When PbSe (Fm-3m) at ambient pressure is measured, the zone-centre TO phonon is 44 cm⁻¹ (300 K). DFT-PBE predicts that clausthalite (PbSe) (external pressure of 6 GPa) (remark: without LO-TO splitting) has a highest phonon wavenumber at q = 0 (without LO–TO splitting) of 79 cm⁻¹. In experiments on CoSi2 (Fm-3m), the volume is 12.87 Å³/atom (diffraction). PET-OMat-S (machine-learned potential) predicts that fluorite-type CoSi₂ (Fm3̄m, #225) has a volume per atom of 12.8 Å3/atom. Experiment gives Si (Fd-3m) a smallest direct gap of 3.4 eV (298 K, at Γ). PBE0@PBE gives Si a computed direct band gap of 3.933 eV. HSE06@PBE gives cristobalite-type BPO4 (I-4) (+1.5% biaxial strain in the (100) plane) a computed direct band gap of 9.399 eV. When unstrained Mg3Sb2 (P-3m1) is measured, the volume is 26.18 Å³/atom (diffraction). DFT-PBEsol gives trigonal Mg₃Sb₂ (uniaxial strain ∥ [112̄0]: -1%) a volume per atom of 25.7 Å3/atom. DFT-PBE predicts that body-centered cubic Ag (remark: doubtful) has a N(E) within ~0.2 eV of E_F of 0.284 states/eV per atom. Measurements on unstrained ZnGeN2 (Pna21) find a highest zone-centre phonon of 785.9 cm⁻¹ (single crystal, polarized micro-Raman). DFT-PBE gives ZnGeN2 (R-3m) (-1.2% biaxial strain in the (0001) plane) (remark: without LO-TO splitting) a highest phonon wavenumber at q = 0 (without LO–TO splitting) of 612 cm⁻¹. PW91 predicts that fluorite-type PtSn₂ has a N(E) within ~0.2 eV of E_F of 0.366 states/eV per atom and a Fermi velocity averaged over the Fermi surface of 8.851 10⁵ m/s.